Within DFT (r2SCAN), Bi<sub>2</sub>ZnPdO<sub>6</sub> (P2<sub>1</sub>/c) is found to have a formation energy per atom of -1.09 eV/atom.
Within hybrid DFT (HSE06), Na<sub>2</sub>PtS<sub>2</sub> (Cmc2<sub>1</sub>) is found to have a formation energy per atom of -1.01 eV/atom.
Within DFT (r2SCAN), K<sub>2</sub>LiNbO<sub>4</sub> (Pca2<sub>1</sub>) is found to have a ρ of 3.09 g/cm3, an E<sub>compound</sub> − E<sub>competing</sub> phases of 20 meV/atom and an E<sub>coh</sub> of 5.09 eV/atom.
Within DFT (r2SCAN), CdAlSbTe (Pmm2) is found to have a ρ of 5.03 g/cm3, an E<sub>compound</sub> − E<sub>competing</sub> phases of 15 meV/atom and an E<sub>coh</sub> of 2.77 eV/atom.
Within r2SCAN, from the optical spectrum, K<sub>5</sub>Li<sub>4</sub>Au (P-3m1) is found to have an ω<sub>p</sub>,intra of 3.77 eV.
LaW<sub>3</sub>O<sub>9</sub> (P-3m1) was studied in DFT (r2SCAN), where its ρ equals 7.97 g/cm3, its E<sub>compound</sub> − E<sub>competing</sub> phases equals 17 meV/atom, its E<sub>coh</sub> equals 6.70 eV/atom and its DOS at the Fermi level equals 0.21 per eV per atom.
LaRh<sub>3</sub>B (Pm-3m) was studied in DFT (PBEsol), where its magnetic moment per atom equals 0.00 μB per atom.
Within HSE06+D3, Sc2Se2BrCl (Pmm2) is found to have a calculated energy band gap of 2.21 eV.
Within r2SCAN+rVV10 with independent particles and G0W0's gap, where absorption reaches 1 per μm, MgTeCl6 (P-31m) (remark: by direct transitions alone, 0.05 eV above the indirect gap) is found to have a threshold energy hν for an absorption coefficient of 1 per micron of 5.41 eV.
ScBe<sub>2</sub>B<sub>2</sub>C (I4/mmm) (without spin polarization) was studied in DFT (r2SCAN), where its calculated energy band gap equals 0.00 eV.
KZnVO<sub>4</sub> (Cc) (start: HSE06) was studied in GW (G0W0 from HSE06), where its calculated energy band gap equals 6.42 eV.
DyAuIn (P-62m) was studied in DFT (r2SCAN), where its formation energy per atom equals -0.87 eV/atom.
Within DFT (r2SCAN), ScSbO3 (R3m) is found to have a magnetic moment per atom of 0.00 μB per atom.
Within hybrid DFT (HSE06), SrTa<sub>2</sub>O<sub>6</sub> (P4/mmm) is found to have a calculated energy band gap of 3.65 eV. In experiments on SrTa2O6 (Pnma), the band gap is 4.4 eV (powder, diffuse-reflection absorption spectroscopy).
BaPtHgIn<sub>2</sub> (I4mm) was studied in the learned potential PET-MAD, at its own relaxed structure and not DFT's, where its volume of the structure optimised with an ML potential alone equals 26.83 Å³ per atom, its formation energy after relaxation with a machine-learned potential only equals -0.665 eV/atom and its ML-potential energy above competing phases at the potential's own optimised structure equals 13 meV/atom.
Within DFT (r2SCAN), OsSiS (Pmn21) is found to have an atomic volume of 15.3 Å³ per atom.
SrCaSn<sub>6</sub> (Fm-3m) was studied in DFT (r2SCAN), where its atomic volume equals 27.5 Å³ per atom.
Within r2SCAN+rVV10, Pb<sub>2</sub>SBr<sub>2</sub> (P-3m1) is found to have a magnetic moment per atom of 0.00 μB per atom.
Within hybrid DFT (HSE06), GaAl3N4 (P-3m1) is found to have a magnetic moment per atom of 0.00 μB per atom.
Within r2SCAN+D4, BiCl<sub>3</sub> (Cmcm) is found to have a formation energy per atom of -1.20 eV/atom. In experiments on BiCl3 (phase not stated), the formation enthalpy is -379.1 kJ/mol, or -0.9823 eV/atom (298 K).
Within DFT (r2SCAN), AlTaO<sub>4</sub> (Pbcn) is found to have a static relative permittivity of 33.0.
beta-Hg(IO<sub>3</sub>)<sub>2</sub> was studied in r2SCAN+rVV10, where its calculated energy band gap equals 3.14 eV.
Within DFT (r2SCAN), SrCd<sub>2</sub>Sb<sub>2</sub> (P-3m1) is found to have an electron effective mass of 0.14 m₀.
RaSr<sub>4</sub> (I4/m) was studied in DFT (r2SCAN), where its magnetic moment per atom equals 0.00 μB per atom.